Simulation summary

[HSE] orthorhombic calcium zirconate (remark: without LO-TO splitting): highest-frequency Γ mode without LO–TO splitting = 782 cm-1
[HSE] calcium azide [Fddd] (remark: without LO-TO splitting): highest-frequency Γ mode without LO–TO splitting = 2229 cm-1
[r²SCAN+rVV10] NbNS [Pmmn] (remark: without LO-TO splitting): highest-frequency Γ mode without LO–TO splitting = 684 cm-1
[r²SCAN] Sm2ScV3O12 [I4_1/amd] (remark: without LO-TO splitting): highest-frequency Γ mode without LO–TO splitting = 981 cm-1
[r²SCAN+rVV10] ZnGaON [Pmn2_1] (remark: without LO-TO splitting): highest-frequency Γ mode without LO–TO splitting = 714 cm-1
[r²SCAN] AsF3 [Pna21] (remark: without LO-TO splitting): highest-frequency Γ mode without LO–TO splitting = 699 cm-1
[HSE] otavite (cadmium carbonate) (remark: without LO-TO splitting): highest-frequency Γ mode without LO–TO splitting = 1444 cm-1; vs experiment: highest zone-centre phonon 1393 cm⁻¹ (powder, Raman at ambient conditions)
[GGA-PBEsol] marcasite-type iron diphosphide [Pnnm] (remark: without LO-TO splitting): highest-frequency Γ mode without LO–TO splitting = 495 cm-1
[r²SCAN] calcium perrhenate [P-3m1] (remark: without LO-TO splitting): highest-frequency Γ mode without LO–TO splitting = 1036 cm-1
[r²SCAN] cesium lithium tungstate [P6_3] (remark: without LO-TO splitting): highest-frequency Γ mode without LO–TO splitting = 974 cm-1
[r²SCAN] TaVO5 [Cc] (remark: without LO-TO splitting): highest-frequency Γ mode without LO–TO splitting = 1024 cm-1
[r²SCAN] RbLaO2 [R-3m] (remark: without LO-TO splitting): highest-frequency Γ mode without LO–TO splitting = 415 cm-1
[r²SCAN] GaBr2O4(ClO2) [P1] (remark: without LO-TO splitting): highest-frequency Γ mode without LO–TO splitting = 824 cm-1
[r²SCAN] AgPbMgF5 [C2/c] (remark: without LO-TO splitting): highest-frequency Γ mode without LO–TO splitting = 545 cm-1
[r²SCAN+rVV10] α-ZrNI [Pmmn] (remark: without LO-TO splitting): highest-frequency Γ mode without LO–TO splitting = 637 cm-1
[r²SCAN+rVV10] LiScTe2 [P3m1] (remark: without LO-TO splitting): highest-frequency Γ mode without LO–TO splitting = 349 cm-1